DFT results

Formula & Symmetry & Case & measured & Method & Remark & Result \\
\hline
Mg$_2$CuIn & P4/mmm & - & - & DFT-PBEsol & - & ρ 5.03 g/cc; energy above the lowest-energy combination of other phases 39 meV per atom; density of states at the Fermi energy 0.34 per eV per atom \\
ScPd$_2$Sb & Fm-3m & - & - & r2SCAN+rVV10 & - & net spin moment 0.00 μB/atom \\
FrH & Pm-3m & - & - & DD-r2SCANH with spin-orbit coupling & - & calculated VBM–CBM gap 4.40 eV \\
ordered Ta$_{0.5}$Nb$_{2.5}$Sn & P-4m2 & - & - & DFT-r2SCAN & - & ρ 9.84 g/cc; energy above the lowest-energy combination of other phases 0 meV per atom; energy of cohesion 6.03 eV/atom; density of states at the Fermi energy 1.18 per eV per atom \\
Ca3MgTe4 & Pm-3m & - & - & MPB, on r2SCAN+rVV10 with the gap of HSE06 & - & shortest wavelength with anomalous dispersion in a waveguide 1485 nm \\
BaS$_8$ & P2/c & - & - & DFT-r2SCAN & - & net spin moment 0.00 μB/atom \\
ZrSiSe & P4/nmm & - & - & rev-vdW-DF2 & - & net spin moment 0.00 μB/atom \\
Ti$_2$Sn$_8$O$_5$ & P2$_1$ & - & - & DFT-r2SCAN & - & ρ 5.28 g/cc; energy above the lowest-energy combination of other phases 90 meV per atom; energy of cohesion 4.74 eV/atom; density of states at the Fermi energy 0.00 per eV per atom \\
Ag$_2$CdGeTe$_4$ & I-4 & - & - & DFT-r2SCAN & - & modulus of rigidity 14 GPa; Young modulus 38 GPa \\
NbS(0001) slab & P-6m2 & - & - & DFT-r2SCAN & - & work function Φ 5.16 eV \\
Sc$_3$Al & P6$_3$/mmc & - & - & a learned potential, quasi-harmonic to first order, on a structure that the potential relaxed and DFT didn't & - & average linear thermal expansion coefficient at 300 K (machine-learning potential) 11.6 ×10⁻⁶ K⁻¹; average coefficient of linear thermal expansion between 300 and 1000 K from a machine-learned interatomic potential 12.2 ×10⁻⁶ K⁻¹; thermodynamic Grüneisen parameter at 300 K computed with a machine-learned interatomic potential 1.31; thermal pressure coefficient at 300 K from a machine-learning potential 2.34 MPa/K; MLIP-predicted coefficient of thermal expansion α$_a$ at 300 K 11.8 ×10⁻⁶ K⁻¹; b-axis CTE at 300 K (ML potential) 11.8 ×10⁻⁶ K⁻¹ \\
HgGe$_6$SiSb$_2$(001) slab & I-4m2 & - & - & DFT-r2SCAN & - & surface energy σ 0.10 J/m² \\
Li$_{16}$Cu$_3$Ag$_4$AuSb$_8$(110) slab & P-4m2 & - & - & r2SCAN+rVV10 & - & surface energy σ 0.88 J/m² \\
HgTi$_3$O$_7$ & Cc & - & - & DFT-HSE06 & without LO-TO splitting & maximum zone-center phonon frequency (no LO-TO splitting) 883 cm⁻¹ \\
Be$_2$Si$_2$C$_3$ & I-4m2 & - & - & DFT-r2SCAN & - & high-frequency dielectric constant ε$_∞$ (r2SCAN) 6.84 \\
HfSn(BO$_3$)$_2$ & R-3 & - & - & DFT-HSE06 & - & ε$_∞$ 3.87; min ω$_{opt}$(Γ) 42 cm⁻¹; highest optical phonon frequency for q → 0 including the nonanalytic term 1386 cm⁻¹ \\
LiBeTaO4 & Pnma & (011) surface & - & DFT-r2SCAN & - & E$_{vac}$ − E$_{VBM}$ 6.87 eV \\
BaSnTeO$_6$ & P312 & - & - & DFT-r2SCAN & - & net spin moment 0.00 μB/atom \\
ZrF2 & P63/mmc & - & - & DFT-HSE06 & - & calculated minimum direct band gap 2.95 eV \\
ZnGa$_2$GeN$_4$ & I-42m & temperature: 300 & - & DFT-HSE06 & - & lattice thermal conductivity (LTC) along the highest-LTC direction, HSE06-BTE, 300 K 92.79 W/mK; Tr(κ$_L$)/3 of the isotope-pure crystal at 300 K from the phonon Boltzmann equation with HSE06 100.18 W/mK; relative contribution of four-phonon processes to the scattering of heat-carrying modes at 300 K, from the Boltzmann transport equation with HSE06 3.0 %; mean free path above which phonons carry half of the heat at 300 K (Boltzmann transport, HSE06) 356.3 nm; κ$_{lat}$ (a axis, 300 K, HSE06 BTE) 88.89 W/mK; lattice thermal conductivity along the b axis at 300 K from the Boltzmann transport equation with HSE06 88.89 W/mK \\
LaY$_2$Ta$_3$O$_{12}$ & C2/c & - & - & r2SCAN, of the electrons alone, at long wavelengths & - & double refraction 0.109; optical refractive index 2.073 \\
LuAgMgTe$_3$ & R3m & - & - & strained cells' levels (r2SCAN, without spin-orbit coupling) & - & deformation potential constant E$_1$ for electrons 1.6 eV \\
AlWO$_4$ & C2/m & - & volume 9.78 Å³/atom (diffraction) & first-order quasi-harmonic phonons in HSE06 (with r2SCAN's k-mesh correction) & - & V(300 K) from first-order QHA with HSE06 9.92 Å^3/atom; degree of cancellation of the positive part of the thermal expansion by negative-γ phonon modes at 300 K with the HSE06 hybrid functional 1 % \\
ordered Ba$_{0.5}$Ca$_{0.5}$Hg$_2$(11-23) slab & P6/mmm & - & - & DFT-r2SCAN & - & work function Φ 2.95 eV \\
Mg2CdZnSi3As6S & P1 & - & - & r2SCANh & - & net spin moment 0.00 μB/atom \\
Cu$_2$MnTe$_2$(0001) slab & R-3m & - & - & r2SCAN+rVV10 & - & E$_{vac}$ − E$_{VBM}$ 4.66 eV \\
BeAl$_2$SiO$_6$ & P2$_1$/c & - & - & DFT-r2SCAN & - & r2SCAN-BTE phonon thermal conductivity at 300 K, maximised over all directions 33.14 W/mK \\
HfZn$_2$As$_2$I$_2$ & P-3m1 & - & - & DFT-r2SCAN & - & compression modulus 21 GPa \\
PbRe$_4$O$_{12}$ & Im-3m & - & - & DFT-r2SCAN & - & net spin moment 0.00 μB/atom \\
CsIr$_5$S$_8$ & C2/m & temperature: 600, bands: hse06, carriers: holes, doping: 19 & - & phonons at Γ and the response to a field (r2SCAN) & - & static dielectric constant ε$_s$ (AMSET input) 17.3; effective polar optical phonon energy 11 meV \\
Na$_3$GaV$_2$O$_4$ & R-3m & - & - & DFT-r2SCAN & - & ratio of the two largest principal plasma energies (smaller/larger) 0.98; solar absorptance α$_s$ (flat surface) 42 %; visible light transmission (VLT) at 10 nm film thickness 84 %; localized surface plasmon resonance quality factor −ε$_1$/ε$_2$ at 633 nm 2.18; optical reflectivity at a wavelength of 633 nm 62 %; mean interband contribution to Im ε between 800 and 2500 nm 9.1 \\
Zn$_2$BiSb$_3$ & P2$_1$/c & - & - & perturbation theory (r2SCAN) & - & electronic dielectric constant supplied to AMSET 17.0 \\